Simulation summary

Crystal & Symmetry & Case & Theory & Remark & Result & experiment \\
\hline
PbGeSe$_3$ & R3m & - & PBE & - & average DOS within approximately ±0.2 eV of the Fermi level 0.446 states/eV per atom & - \\
Sc$_2$CO & R3m & - & PBE & - & mean atomic volume 15 Å^3/atom & - \\
W$_6$Mo & Fmmm & (010) in-plane biaxial strain of -2% & PBEsol & - & calculated band gap E$_g$ 0.0 eV & - \\
paraelectric antimony sulfoiodide & Pnma & - & r2SCAN+D3(BJ) & - & mean atomic volume 30 Å^3/atom & volume = 29.49 Å³/atom (diffraction) \\
Fe$_3$Pd & R$\bar{3}$m & - & MACE-MPA-0 (machine-learned potential) & - & mean atomic volume 13 Å^3/atom & Fe3Pd (Pm-3m): volume = 13.91 Å³/atom (diffraction) \\
Ga$_2$AlAs$_3$ & P3m1 & (0001) in-plane biaxial strain of +2.4%, no out-of-plane cell relaxation & PBEsol & - & lowest ω$_{opt}$(Γ) (< 0 if imaginary) 55.58 cm-1 & - \\
CuAu-ordered Ga$_2$PAs & - & - & PBE & - & calculated band gap E$_g$ 0.8 eV & Ga2PAs (alloy, F-43m): band gap = 2.0 eV (300 K) \\
BaTiO$_2$S & Pmm2 & (010) in-plane biaxial strain of -2.4% & MACE-MPA-0+D3(BJ) (machine-learned potential) & - & lowest ω$_{opt}$(Γ) (< 0 if imaginary) -69.04 cm-1 & - \\
FeCoNi & P3m1 & -1% [0001] uniaxial strain & MEAM (force field) & - & strain energy per atom 0.935 meV per atom; tension-positive uniaxial stress -2.643 GPa & - \\
rock-salt TiC & Fm-3m & -2% uniaxial strain along [001] & PBEsol & without LO-TO splitting & top zone-centre optical mode 597 cm-1 & - \\
GaAlNP & P3m1 & +1% [0001] uniaxial strain & PBEsol & - & lowest ω$_{opt}$(Γ) (< 0 if imaginary) 119.5 cm-1 & - \\
AgAl & R-3m & - & PBEsol & - & mean atomic volume 16 Å^3/atom & - \\